Calculated properties

PBE predicts that rutile-type nickelous fluoride has a unit-cell parameter a of 4.720 Å and a unit-cell edge length c of 3.095 Å. Experiment gives NiF2 (P42/mnm) a = 4.65, c = 3.083 Å (rutile). vdW-DF3-opt2 predicts that orthorhombic Ba5(BO3)3F in Pnma has a unit-cell parameter a of 7.573 Å, a b-axis length of 14.738 Å and a unit-cell edge length c of 10.285 Å. Measurements on it find a = 7.608, b = 14.83, c = 10.287 Å (orthorhombic, Sr5(BO3)3F type, Pnma setting, X-ray diffraction, on the paper's own axes). r2SCAN0 predicts that orthorhombic CoFe2O4 (cobalt ferrite) in Imma has a unit-cell parameter a of 5.915 Å, a b-axis length of 5.869 Å and a unit-cell edge length c of 8.375 Å. r2SCAN0 gives sulvanite copper niobium selenide in P-43m a unit-cell parameter a of 5.702 Å. Measurements on it find a = 5.654 Å (powder). r2SCAN+D4 gives Heusler Co2MnGe a unit-cell parameter a of 5.669 Å. As measured, Co2MnGe (Fm-3m) has a = 5.744 Å (Cu2MnAl type). OFR2 predicts that cubic HgF2 (mercury difluoride) in Fm-3m has a unit-cell parameter a of 5.530 Å. When it is measured, a = 5.54 Å (fluorite type). optB86b-vdW gives tetragonal CuAs2O4 (copper(II) metaarsenite) in P42/mbc a unit-cell parameter a of 8.652 Å and a unit-cell edge length c of 5.588 Å. When it is measured, a = 8.57 Å (trippkeite, X-ray powder diffraction). r2SCAN predicts that Heusler Ru2MnSi has a unit-cell parameter a of 5.890 Å. In the lab, it shows a = 5.887 Å (L21, 298 K). vdW-DF2 predicts that rock-salt MnO in Fm-3m has a unit-cell parameter a of 4.521 Å. In experiments on MnO (Fm-3m), a = 4.43 Å (NaCl type, 298 K, neutron diffraction). BEEF-vdW gives KV2O4(IO3)3 in Ima2 a unit-cell parameter a of 13.941 Å, a b-axis length of 10.720 Å and a unit-cell edge length c of 8.369 Å. Experimentally, it has a = 14.136, b = 10.201, c = 8.064 Å (293 K, diffraction, on the paper's own axes). revPBE+D3 gives B2 PdAl in Pm-3m a unit-cell parameter a of 3.017 Å. In the lab, it shows a = 3.036 Å (CsCl type, high-temperature phase). PBE gives alpha-divanadium pentoxide a unit-cell parameter a of 3.566 Å, a b-axis length of 11.506 Å and a unit-cell edge length c of 4.902 Å. Experimentally, it has a = 11.51, c = 4.37 Å (single crystal, on the paper's own axes). RPBE gives orthorhombic LaScO3 in Pnma a unit-cell parameter a of 5.887 Å, a b-axis length of 8.226 Å and a unit-cell edge length c of 5.739 Å. Measurements on it find a = 5.794, b = 8.095, c = 5.678 Å (295 K, on the paper's own axes). BLYP gives tetragonal U3Si (triuranium silicide) in I4/mcm a unit-cell parameter a of 6.186 Å and a unit-cell edge length c of 8.734 Å. In the lab, it shows a = 6.02, c = 8.68 Å (tetragonal face-centered). r2SCAN gives hexagonal VCo3 intermetallic in P63/mmc a unit-cell parameter a of 4.978 Å and a unit-cell edge length c of 12.136 Å. Experiment gives it a = 5.032, c = 12.27 Å (diffraction). optB88-vdW predicts that orthorhombic barium diiodide has a unit-cell parameter a of 8.894 Å, a b-axis length of 5.289 Å and a unit-cell edge length c of 10.719 Å. In experiments on it, a = 8.922, b = 5.304, c = 10.695 Å (quoted from Brackett et al., on the paper's own axes). HSE06+D3 gives NaCl-type strontium monoselenide a unit-cell parameter a of 6.161 Å. When it is measured, a = 6.236 Å (powder, X-ray diffraction). BLYP predicts that galaxite (manganese(II) aluminate) has a unit-cell parameter a of 8.327 Å. As measured, MnAl2O4 (Fd-3m) has a = 8.258 Å (galaxite, spinel, 298 K, X-ray diffraction). HSE06 predicts that Mg2GeSe4 in Pnma has a unit-cell parameter a of 13.520 Å, a b-axis length of 7.865 Å and a unit-cell edge length c of 6.329 Å. HSEsol gives LaRu4P12 in Im-3 a unit-cell parameter a of 7.988 Å. As measured, it has a = 8.056 Å (filled skutterudite, Sn flux grown). optB88-vdW predicts that hexagonal Sc5Pb3 intermetallic in P63/mcm has a unit-cell parameter a of 8.515 Å and a unit-cell edge length c of 6.164 Å. When Sc5Pb3 (P63/mcm) is measured, a = 8.467, c = 6.158 Å (diffraction). OFR2 predicts that Heusler Ru2MnGa in Fm-3m has a unit-cell parameter a of 5.919 Å. Experiment gives it a = 5.992 Å (L21, 298 K). revPBE+D3 gives monoclinic CaCuP2O7 in P21/c a unit-cell parameter a of 5.254 Å, a b-axis length of 8.059 Å, a unit-cell edge length c of 13.258 Å and a crystallographic angle β of 112.39 degrees. BLYP predicts that scheelite-type lead tungsten oxide has a unit-cell parameter a of 5.607 Å and a unit-cell edge length c of 12.478 Å. Experimentally, it has a = 5.5, c = 12.12 Å (diffraction).